Computed values

Compound  Symmetry  Case  Functional  Remark  Result  experiment
tetragonal Mg2CdZnSe4  P4/mmm, tetragonal  -2.25% isotropic strain within the (110) plane  r2SCAN  -  volume 20.2 Å³ per atom  -
orthorhombic La3ReO8  Cmcm, orthorhombic  uniaxially strained by +1% along [100]  PBEsol  -  volume 13.8 Å³ per atom  unstrained La3ReO8 (P21/m): volume = 13.90 Å³/atom (diffraction)
tetragonal CdSnO2  P4mm, tetragonal  -  LDA  doubtful: it includes the strain energy of another functional's geometry  formation energy -1.17 eV per atom  -
cubic Na3InF6  Fm-3m, cubic  -  r2SCAN  -  volume 14.8 Å³ per atom  -
rhombohedral IrCo  R-3m, rhombohedral  uniaxially strained by +1.2% along [11-20]  LDA  -  volume 12.2 Å³ per atom  -
cubic MgPtAgGa  F-43m, cubic  -  optB88-vdW  -  density of states within about 0.2 eV of the Fermi level 0.335 states/eV per atom; mean Fermi velocity 9.733 10⁵ m/s  -
cubic TaFe2Al  Fm-3m, cubic  at the lattice parameters of CrFe2Al  WC  -  calculated band gap 0.28 eV  -
orthorhombic Hf3RuNi2Ge3  Amm2, orthorhombic  -  PBE  -  net magnetic moment 0.00 μB per atom  -